DFT results

[DFT-r2SCAN] YScCS [R3m, no. 160]: average volume per atom = 17.1 Å³/atom
[r2SCAN+rVV10] iron indium sulfide [I-42m, no. 121]: average volume per atom = 24.1 Å³/atom
[DFT-r2SCAN] YNb6Sn6 [P6/mmm, no. 191]: average volume per atom = 21.4 Å³/atom [experiment: volume 20.92 Å³/atom (293 K, diffraction)]
[DFT-r2SCAN] LaMn2Al9 [P6/mmm]: average volume per atom = 17.9 Å³/atom
[DFT-r2SCAN] ZrCoZn2 [Pmmn]: average volume per atom = 15.2 Å³/atom
[DFT-r2SCAN] Nb4VNi4P4 [I4/m, no. 87]: average volume per atom = 13.0 Å³/atom
[DFT-r2SCAN] Pd2Cm2O7 [Fd-3m, no. 227]: average volume per atom = 12.6 Å³/atom
[DFT-r2SCAN] TiPd8Sn2 [C2/m]: average volume per atom = 16.0 Å³/atom
[DFT-r2SCAN] CoNiZn2 [Cmmm]: average volume per atom = 11.8 Å³/atom
[r2SCAN+rVV10] Cs2InBr5 [I4mm, no. 107]: average volume per atom = 40.0 Å³/atom
[DFT-r2SCAN] Y3CuAu3 [Imm2, no. 44]: average volume per atom = 22.4 Å³/atom
[DFT-r2SCAN] Y3CuSi2 [Pnma, no. 62]: average volume per atom = 22.3 Å³/atom